Task: estimate the PBEsol result for Sn2Ge7Si3 (P3m1).
Answer: bulk modulus K 65 GPa

Task: estimate the PET-OMAD-S (machine-learned potential) result for Ga5PAsSb3 (Imm2).
Answer: bulk modulus K 56 GPa

Q: What does rigid-ion Morse (force field) give for the zirconium tin oxide Zr5Sn3O16 (P1) (remark: doubtful: the cell isn't fully relaxed)?
A: The bulk modulus K is 256 GPa.

Task: estimate the r2SCAN result for the calcium magnesium selenide CaMgSe2 (R-3m).
Answer: bulk modulus K 59 GPa

Q: What does PBEsol give for the calcium gold silicide CaAuSi (Pmma)?
A: The bulk modulus K is 70 GPa.

Q: What does PET-MAD-S 1.6 (machine-learned potential) give for Ga5P3AsSb (R3m)?
A: The bulk modulus K is 68 GPa.

Task: estimate the MACE-MPA-0 (machine-learned potential) result for MgRuAs (P-62m).
Answer: bulk modulus K 133 GPa

Q: What does PBEsol give for TaRu4Al3 (P4/mmm)?
A: The bulk modulus K is 238 GPa.

Task: estimate the HSE06 result for the titanium palladium silicide TiPdSi (P63mc).
Answer: bulk modulus K 164 GPa

Task: estimate the MACE-MPA-0 (machine-learned potential) result for the scandium platinum arsenide ScPtAs (F-43m).
Answer: bulk modulus K 120 GPa

Q: What does r2SCAN give for the gallium aluminum arsenide GaAlAs2 (P21/m)?
A: The bulk modulus K is 68 GPa.

Q: What does PBEsol give for the Ca-Sc-Cu-Pb compound CaScCu2Pb2 (P-3m1)?
A: The bulk modulus K is 57 GPa.

Task: estimate the PBEsol result for the indium gallium nitride In2Ga5N7 (I-4m2).
Answer: bulk modulus K 170 GPa

Task: estimate the PBEsol result for AgHg2GaSe3S (Cm).
Answer: bulk modulus K 56 GPa

Task: estimate the PET-OMAD-S (machine-learned potential) result for the zinc scandium sulfide ZnScS2 (R-3m).
Answer: bulk modulus K 76 GPa

Task: estimate the PBEsol result for the Mg-Ti-Au-Li compound MgTiAuLi (F-43m).
Answer: bulk modulus K 93 GPa

Task: estimate the PET-OMAD-S (machine-learned potential) result for La2Zr2O7 (C2/m).
Answer: bulk modulus K 98 GPa
When La2Zr2O7 (Fd-3m) is measured, the bulk modulus is 168 GPa (powder, synchrotron XRD in a diamond anvil cell).

Q: What does PBEsol give for Ti3WZn2 (P4/mmm)?
A: The bulk modulus K is 141 GPa.

Q: What does HISS give for Rb2HgSiSe4 (I-42m)?
A: The bulk modulus K is 22 GPa.

Q: What does PBEsol give for MgLa2Zn3Al4 (P-4m2)?
A: The bulk modulus K is 72 GPa.

Task: estimate the PBEsol result for half-Heusler TiNiGe.
Answer: bulk modulus K 161 GPa

Q: What does PET-OMat-S (machine-learned potential) give for the Ca-Mg-Ni compound Ca2MgNi2 (Immm)?
A: The bulk modulus K is 50 GPa.

Task: estimate the PBEsol result for the Ca-Ir-Rh compound CaIrRh (Imma).
Answer: bulk modulus K 163 GPa

Q: What does PBEsol give for BaSrCo2Ga2Sn4 (Amm2)?
A: The bulk modulus K is 67 GPa.

Task: estimate the HSE06 result for V8SiGe3 (P422).
Answer: bulk modulus K 196 GPa

Q: What does PBEsol give for HfTiNb6 (Cmmm)?
A: The bulk modulus K is 160 GPa.

Task: estimate the PET-OMat-S (machine-learned potential) result for the Ca-Zn-Ni-Ru compound Ca4Zn2NiRu3 (Cm).
Answer: bulk modulus K 71 GPa

Q: What does PBEsol give for the Sr-Au-Ga compound SrAuGa3 (I4mm)?
A: The bulk modulus K is 69 GPa.

Q: What does PET-OMAD-S (machine-learned potential) give for half-Heusler magnesium silver antimonide?
A: The bulk modulus K is 62 GPa.

Q: What does GAM give for MgHg4SeTe4 (Imm2)?
A: The bulk modulus K is 28 GPa.

Task: estimate the PBEsol result for the barium thallium indium antimonide Ba4Tl3InSb4 (Cm).
Answer: bulk modulus K 31 GPa

Q: What does BEEF-vdW give for BaYSe2F (P4/mmm)?
A: The bulk modulus K is 53 GPa.